First-principles data

Task: estimate the vdW-DF3-opt1 result for Ba3BiO (#221).
Answer: volume 31.4 A^3/atom

Q: What does r²SCAN give for FeGaO4 (#109) ((001)-plane biaxial strain: -1.6%)?
A: The volume is 9.3 A^3/atom.

Task: estimate the r²SCAN result for Mo4WAl (#12) ((001)-plane biaxial strain: +2%).
Answer: volume 15.9 A^3/atom

Q: What does HSE give for LuCu6O8 (Fm-3m)?
A: The volume is 13.0 A^3/atom.

Task: estimate the GGA-PBEsol result for V6IrCo (I4/mmm).
Answer: volume 12.7 A^3/atom

Task: estimate the GGA-PBEsol result for Sr2CaNAs (P4/mmm).
Answer: volume 24.0 A^3/atom

Task: estimate the r²SCAN result for UAuCu4 (#216) (uniaxial strain ∥ [001]: +0.8%) (remark: not the ground state; doubtful).
Answer: volume 15.1 A^3/atom

In the lab, C4H6I2N2Zn (Cmcm) at ambient pressure shows a volume of 17.37 Å³/atom (220 K, diffraction).
Q: What does r2SCAN+D3(BJ) give for C4H6I2N2Zn (#63) (at a pressure of 1 GPa)?
A: The volume is 15.5 A^3/atom.